First-principles data

| crystal | space group | system | experimental value | theory | atomic volume [A^3/atom] |
|---|---|---|---|---|---|
| MgZnO2 | R-3m | -4.5% biaxial strain in the (0001) plane | - | DFT-PBEsol | 8.9 |
| vacancy-ordered double perovskite cesium hexachlorotitanate | - | external pressure of 2 GPa | Cs2TiCl6 (Fm-3m) at ambient pressure: volume = 29.64 Å³/atom (diffraction) | DFT-PBE | 28.5 |
| RuNbN2 | P4/mmm | at 9 GPa | - | PET-MAD-S 1.6 (machine-learned potential) | 10.0 |
| TiAs | Fm-3m | - | - | DFT-r2SCAN | 17.3 |
| tetragonal PbCd2F6 | I4/mmm, No. 139 | - | - | PET-MAD-S 1.6 (machine-learned potential) | 14.3 |
| monoclinic Ag2NiSn | Pm, No. 6 | +3.6% (001) biaxial strain | - | DFT-PBE | 18.1 |
| tetragonal HZO (HfZrO4) | P-4m2, No. 115 | - | - | DFT-PBEsol | 10.9 |
| monoclinic YScSi2O7 | C2, No. 5 | C2 site ordering, fraction of unlike pairs = 100% | - | DFT-PBEsol | 12.1 |